Computed values

Crystal & Space group & System & Functional & Remark & Result & experiment \\
\hline
ordered Ge1.5Si1.5N4 & C2, no. 5 & - & PET-OMat-S+D3(BJ) (machine-learned potential) & - & lowest zone-center optical phonon frequency (negative if imaginary) 180.4 cm⁻¹ & - \\
ReWS3Se & P3m1, no. 156 & - & PBE+D3(BJ) & - & cell volume per atom 18.0 A^3/atom & - \\
Sn2OF2 & C2/m, no. 12 & -0.5% (001) biaxial strain & DFT (LDA) & doubtful: the k-points may have missed a band edge, or a crossing of bands & m_h* (harmonic average over directions) 0.826 m0 & - \\
hafnia & Pca2_1, no. 29 & - & DFT (LDA) & - & cell volume per atom 10.7 A^3/atom & HfO2 (P21/c): volume 11.53 Å³/atom (diffraction) \\
Sn3Ni2Fe & Cmmm, no. 65 & - & DFT (LDA) & - & near-Fermi-level density of states (DOS, window half-width ≈ 0.2 eV) 0.613 states/eV per atom & - \\
Fe2OSe & R-3m, no. 166 & - & vdW-DF & not the ground state & cell volume per atom 14.2 A^3/atom & - \\
Hf2WSiO8 & P3m1, no. 156 & - & LAK & - & near-Fermi-level density of states (DOS, window half-width ≈ 0.4 eV) 0.399 states/eV per atom & - \\
Ga6Te3Se2S & - & sheet, +6% uniaxial strain along a shortest lattice vector, other dimensions held & PBE0 & doubtful & IP 6.52 eV & - \\
Sn2In2AuSb & R3m, no. 160 & - & DFT (LDA) & - & near-Fermi-level density of states (DOS, window half-width ≈ 0.2 eV) 0.418 states/eV per atom & - \\
GeSb2Se4 & - & sheet & DFT (LDA) & doubtful & IP 4.85 eV & - \\
PtTaS4 & P2/m, no. 10 & - & PBE+D3(BJ) & - & cell volume per atom 19.1 A^3/atom & - \\
lautite (CuAsS) & - & +1% (001) biaxial strain & PET-OMAD-S (machine-learned potential) & - & cell volume per atom 19.0 A^3/atom & unstrained CuAsS (Pnma): volume 19.35 Å³/atom (298 K, diffraction) \\